First-principles data

WC predicts that Re substituting for Mn in MnAu2Al (space group P4/mmm) (1 in 8) (remark: not the ground state; doubtful: it includes the strain energy of another functional's geometry) has an energy of substitution of 1.85 eV. r2SCAN+rVV10 gives aluminum manganese tungsten oxide (Al2MnWO8) (space group Cmmm, #65) a largest atomic spin magnetic moment of 2.582 μ_B. DFT (LDA) gives Cd substituting for Cu in MgCu2SnTe4 (space group P-42m) (6.25% Cd) a density of states within about 0.4 eV of the Fermi energy of 0.201 states/eV per atom. hybrid DFT (HSE06) predicts that the (110) surface of Zr6N5 (space group C2/m) (4.6 Å film) has a density of states within about 0.2 eV of the Fermi energy of 0.504 states/eV per atom. DFT (PBEsol) gives WPd2 (space group Immm) a mean atomic volume of 14.6 Å³/atom. DFT (r2SCAN) gives Al substituting for Ga (site 2 of 4) in Ga7NAs6 (space group I-4m2) (1 in 14) an energy of substitution of -0.32 eV. HISS predicts that a neutral vacancy on the Pt sublattice (site 2 of 4) in Ta$_{2}$Pt$_{9}$Al (space group P4/mmm, tetragonal) (24-atom supercell) has a density of states within about 0.4 eV of the Fermi energy of 0.352 states/eV per atom. r2SCAN+SOC predicts that neutral antisite Sn on the Pt sublattice (site 2 of 5) in TiPt$_{12}$Sn$_{3}$ (space group P4/mmm, tetragonal) (32-atom supercell) has a density of states within about 0.4 eV of the Fermi energy of 0.476 states/eV per atom. DFT (r2SCAN) predicts that the (100) facet of YAgS$_{2}$ (space group C2, monoclinic) (6.6-Å-thick slab) has an average nearest-neighbour interatomic distance of 2.490 Å, a film thickness (nucleus to nucleus) of 6.036 Å and a minimum nearest-neighbour distance of 2.445 Å. hybrid DFT (HSE06) gives the (110) facet of FrAt (francium astatide) (space group Pm$\bar{3}$m, cubic) (16.5-Å-thick slab) a calculated band gap of 3.25 eV. DFT (r2SCAN) predicts that neutral antisite Si on the vanadium sublattice in V$_{2}$MoSi (space group P4$_{2}$/mmc, tetragonal) (32-atom supercell) (remark: doubtful: the average over energy may be far from the value at the Fermi level itself, and can even change the other way) has a density of states within about 0.4 eV of the Fermi energy of 0.604 states/eV per atom. BLYP predicts that a neutral Hf vacancy in Sc2Hf2N3 (space group P-1) (28-atom cell) has a density of states within about 0.4 eV of the Fermi energy of 0.354 states/eV per atom. Measurements on InSb (F-43m) find a work function of 4.75 eV (single crystal, (110) face, n-type). DFT (LDA) predicts that the (110) facet of InSb (indium antimonide) (space group P4$_{2}$/mnm, tetragonal) (8.4-Å-thick slab) has a work function of 4.77 eV. DFT (r2SCAN) predicts that the (010) surface of HfTi4N5 (space group Immm) (4.3 Å film) has a work function of 2.64 eV. DFT (r2SCAN) predicts that neutral antisite Al on the Ga sublattice (next to 4 Sb) in Ga$_{4}$AlAs$_{2}$Sb$_{3}$ (space group Cm, monoclinic) (30-atom supercell) has a calculated largest E$_{g}$ near the Fermi energy of 0.814 eV and a calculated HOMO-LUMO gap of 0.814 eV. DFT (PBEsol) predicts that the (10$\bar{1}$1) facet of BaGa$_{3}$ (space group P6$_{3}$/mmc, hexagonal) (3.6-Å-thick slab) has a γ$_{surf}$ of 0.63 J/m^2. r2SCAN+SOC gives neutral antisite La on the Ga sublattice in La$_{2}$Ga$_{2}$Sn (space group P4/mbm, tetragonal) (30-atom supercell) a density of states within about 0.4 eV of the Fermi energy of 0.601 states/eV per atom. DFT (PBEsol) gives the (110) facet of TiMo$_{2}$Al (space group F$\bar{4}$3m, cubic) (4.4-Å-thick slab) a work function of 4.55 eV. DFT (r2SCAN) gives As-site S in Al$_{2}$PAs (space group Pca2$_{1}$, orthorhombic) (1/8 substitution) an a-axis lattice constant of 6.813 Å, a b-axis lattice constant of 6.829 Å, a length of lattice vector c of 6.833 Å, an average nearest-neighbor distance at the 4-coordinate dopant site of 2.479 Å and a lattice volume change on a per-atom basis of -0.753 %. DFT (r2SCAN) gives a neutral vacancy on the In sublattice (site 3 of 6) in In$_{6}$AlP$_{6}$Sb (space group R3m, rhombohedral) (42-atom supercell) an average nearest-neighbor outward relaxation at the defect site of -0.687 Å and a greatest distance moved by any host atom of 2.455 Å. DFT (PBEsol) predicts that the (100) surface of Ti3PdAl2 (space group Cmmm) (5.7 Å film) has a work function of 3.99 eV. HLE17 gives a neutral vacancy on the Mg sublattice in Ba$_{2}$MgSeO$_{6}$ (space group Fm$\bar{3}$m, cubic) (40-atom supercell) (remark: doubtful: the moment doesn't fit the electron count, so bands are partly filled on this k-mesh) a total magnetic moment per cell of 1.55 μ_B and a largest atomic spin magnetic moment of 0.092 μ_B. MS2 gives Cs$_{2}$NbSeCl$_{5}$ (space group I4mm, tetragonal) an effective mass of electrons of 2.63 m0. MACE-MPA-0 (machine-learned potential) predicts that the (10$\bar{1}$0) facet of MgCu$_{5}$ (space group R32, rhombohedral) (3.9-Å-thick slab) has a γ$_{surf}$ of 1.27 J/m^2. DFT (r2SCAN) gives a neutral vacancy on the Ga sublattice in La$_{5}$Pd$_{2}$Ga (space group Fmmm, orthorhombic) (32-atom supercell) (remark: doubtful: the average over energy may be far from the value at the Fermi level itself, and can even change the other way) a density of states within about 0.4 eV of the Fermi energy of 1.079 states/eV per atom. DFT (PBEsol) predicts that AgAl$_{8}$ (space group I4/mmm, tetragonal) has a density of states within about 0.2 eV of the Fermi energy of 0.335 states/eV per atom. DFT (r2SCAN) predicts that La$_{2}$Ag$_{2}$SiSn (space group P3m1, trigonal) has a density of states within about 0.4 eV of the Fermi energy of 0.241 states/eV per atom. AM05 predicts that a neutral vacancy on the Sc sublattice in LaY$_{2}$ScP$_{4}$ (space group P2/m, monoclinic) (pure-element reservoirs, 32-atom supercell) (remark: doubtful: it includes the strain energy of another functional's geometry) has a formation enthalpy of 6.46 eV. SCAN+rVV10 gives a neutral vacancy on the Te sublattice (site 1 of 2) in Sb$_{3}$Te$_{2}$S (space group P$\bar{3}$m1, trigonal) (pure-element reservoirs, 48-atom supercell) (remark: doubtful: it includes the strain energy of another functional's geometry) a formation enthalpy of 1.64 eV. SOGGA11 predicts that neutral antisite Ge on the Al sublattice (next to 3 Ge and 1 Pt) in Y$_{2}$PtAl$_{6}$Ge$_{4}$ (space group R$\bar{3}$m, rhombohedral) (52-atom supercell) has a density of states within about 0.4 eV of the Fermi energy of 0.268 states/eV per atom. hybrid DFT (HSE06) predicts that Pd5S2 (space group C2/c) has a calculated band gap of 0.00 eV. Experiment gives SnO2 (P42/mnm) an optical gap of 3.63 eV (powder, diffuse reflectance). HISS gives SnO$_{2}$ (tin dioxide) (space group Pnma, orthorhombic) a calculated band gap of 4.29 eV.